Calculated properties

tetragonal rutile SnO$_2$, under 15 GPa; PBEsol; V/N: 11.4 Å^3/atom [observed: SnO2 (P42/mnm) at ambient pressure: volume 11.91 Å³/atom (diffraction)]